compound, symmetry, case, functional, remark, calculated band gap [eV], lab value
Li2Te (lithium telluride), "P6_3/mmc, No. 194", start: r²SCAN, GW (G0W0 from r2SCAN), -, 3.73, -
Mg2SBr2, "R-3m, No. 166", -, HSE06, -, 5.04, -
γ-cesium lead iodide, "Pnma, No. 62", -, HSE06, -, 3.23, -
Bi2TeO6, "R-3, No. 148", -, HSE06, -, 4.06, -
RbSr4Sb2I3, "R-3m, No. 166", -, r²SCAN, -, 1.66, -
LuY2O4I, "C2/m, No. 12", -, HSE06, -, 5.48, -
Pd6Ag2B, P-3m1, -, r²SCAN, -, 0.00, -
BaZrN2, R-3m, -, r2SCAN+rVV10, -, 0.00, "BaZrN2 (P4/nmm): band gap = 1.97 eV (polycrystal, optical absorption edge)"
BaCa3As2O, "I4mm, No. 107", -, DD-r2SCANH with spin-orbit coupling, -, 1.77, -
β-niobium oxynitride, -, -, r2SCAN+rVV10, -, 1.96, "NbON (P21/c): optical gap = 2.1 eV (at an unstated temperature, on a film)"
Li4BeO3, "C222_1, No. 20", -, r²SCAN, -, 6.24, -
zincblende manganese(II) oxide, -, -, HSE06, -, 1.94, MnO (Fm-3m): band gap = 3.7 eV
CsFeO2, "Ima2, No. 46", -, HSE06, -, 4.82, -
BeGa2S4, I-4, -, HSE06, -, 3.90, -
TaNb4SiB2, "I4/mcm, No. 140", -, r²SCAN, -, 0.00, -
chalcopyrite MgSnP2, -, -, HSE06, -, 2.10, -
La2GaAlO6, R-3, -, DD-r2SCANH with spin-orbit coupling, -, 6.65, -
Rb2NaTaS4, I-42m, -, r2SCAN+rVV10, -, 2.78, -
CaNi2Rh3, P6/mmm, -, PBE, -, 0.00, -
PbCl2-type strontium fluoride, -, -, DD-RSH-CAM with spin-orbit coupling, -, 13.17, -
Nb4Ir3B2, "Cmmm, No. 65", spin-unpolarized, PBE, -, 0.00, -
TlWF7, "R3, No. 146", -, G0W0 with spin-orbit coupling, -, 6.93, -
CaGa2, "P6_3/mmc, No. 194", -, r²SCAN, -, 0.00, -
La2AlO3N, Cmcm, -, HSE06, -, 1.82, -
LiGa2BrCl6, "Cc, No. 9", -, TASK, -, 5.87, -
Ni2Fe5RuO12, "R32, No. 155", -, r2SCAN+U, -, 0.51, -
defect chalcopyrite mercury thiogallate, -, -, DD-RSH-CAM with spin-orbit coupling, -, 3.12, "band gap = 3.0 eV (extrapolated to 0 K, by photoluminescence excitation, on a single crystal)"
SmRu2, Fd-3m, -, PBE, 4f levels left out, 0.00, -
MgSe2I, "P2, No. 3", -, HSE06, -, 1.82, -
TaRuP, "Pnma, No. 62", spin-unpolarized, r²SCAN, -, 0.00, -
La4Ti3O12, "R-3, No. 148", -, HSE06, -, 4.57, "band gap = 3.9 eV (powder, diffuse reflectance)"
RbCaF3, Pm-3m, -, HSE06, -, 8.68, band gap = 10.9 eV